According to DFT-r2SCAN, hexagonal Lu3RuAl5 [P-62m] has a magnetic moment of 0.00 μB per atom.
At the DFT-r2SCAN level, orthorhombic Cs4P2O7 [Amm2] shows a calculated band gap of 3.79 eV.
At the DFT-HSE06 level, tetragonal KAlH4 [I41/a] shows a magnetic moment of 0.00 μB per atom.
At the vdW-DF3-opt2 level, vacancy-ordered double perovskite Cs2SnBr6 shows a V/N of 34.6 Å³/atom.
According to DFT-PBE, NaMgH3 [Pnma] has an E_f of -0.21 eV per atom. When it is measured, the formation enthalpy is -0.301 eV per atom (from hydrogen's equilibrium pressures).
At the DFT-PBE level, orthorhombic K2NaAlAs2 [Ibam] shows a magnetic moment of 0.00 μB per atom.
At the r2SCAN+D4 level, triclinic ordered Hg0.75Zn0.25I [P-1] shows a magnetic moment of 0.00 μB per atom.
According to r2SCAN+rVV10 with independent particles and HSE06's gap, at long wavelengths, monoclinic K2AgAuCl6 [C2/m] (gap: HSE06, wavelength: 589, thickness: 500) has an independent-particle refractive index in the long-wavelength limit of 2.57 and a long-wavelength birefringence in the independent-particle approximation of 1.120.
At the DFT-PBEsol level, tetragonal YFeSi [P4/nmm] shows an E_f of -0.70 eV per atom.
At the DFT-HSE06 level, tetragonal GeO2 [I-4m2] shows a calculated band gap of 5.78 eV. Measurements on GeO2 (rutile, P42/mnm) find a band gap of 4.68 eV (10 K, optical absorption).
At the DFT-HSE06 level, wurtzite MgTe [P63mc] shows a calculated band gap of 3.38 eV. Experimentally, it has a band gap of 3.49 eV (β, wurtzite, direct).
According to DFT-r2SCAN, monoclinic Rb3TlH6 [P21/c] has a mass per unit volume of 3.88 g cm⁻³ and a crystal binding energy relative to isolated atoms of 1.82 eV per atom.
According to optB86b-vdW, 4H-SnSe2 has a magnetic moment of 0.00 μB per atom.
According to DFT-r2SCAN, hexagonal LuTi5Al3 [P-6m2] has an E_f of -0.28 eV per atom.
According to DFT-r2SCAN, tetragonal YCuAl3 [I4mm] has a magnetic moment of 0.00 μB per atom.
At the r2SCAN+U level, triclinic FePdF6 [P-1] shows a calculated smallest direct gap of 0.60 eV.
At the DFT-r2SCAN level, LaY2Ni9 [R-3m] shows a mass per unit volume of 8.09 g cm⁻³, a ΔE vs. competing phases of 5 meV atom⁻¹, a crystal binding energy relative to isolated atoms of 4.82 eV per atom and a total density of states (TDOS) at EF of 0.81 per eV per atom.
According to DFT-HSE06, monoclinic Ag2HgS2 [P21/c] has a calculated band gap of 1.59 eV.
According to r2SCAN+rVV10 with independent particles and HSE06's gap, where absorption reaches 1 per μm, monoclinic ordered Ga0.5Al0.5Te [Cm] (gap: HSE06, wavelength: 589, thickness: 500) has a photon energy at α = 1 × 10⁴ cm⁻¹ of 2.19 eV.
According to DFT-r2SCAN, rhombohedral W6Co6As [R-3m] has a magnetic moment of 0.00 μB per atom.
At the DFT-r2SCAN level, monoclinic Cr2O2(CO3) [C2/c] shows a mass per unit volume of 4.35 g cm⁻³, a ΔE vs. competing phases of 31 meV atom⁻¹ and a crystal binding energy relative to isolated atoms of 5.60 eV per atom.
According to DFT-HSE06, rhombohedral KTaSe3 [R3m] has a calculated band gap of 0.84 eV.
At the DFT (LDA) level, hexagonal IrPt2B2 [P63/mmc] shows a mass per unit volume of 17.26 g cm⁻³ and a total density of states (TDOS) at EF of 0.44 per eV per atom.
At the DFT-PBE level, alpha-WO3 [P4/ncc] shows a mass per unit volume of 6.77 g cm⁻³, a ΔE vs. competing phases of 5 meV atom⁻¹ and a crystal binding energy relative to isolated atoms of 6.61 eV per atom. As measured, WO3 (P21/c) has a cohesive energy of 2439.8 kJ/mol (enthalpy of atomisation at 298.15 K). As measured, WO3 (monoclinic, P21/c) has a density of 7.2 g/cm³.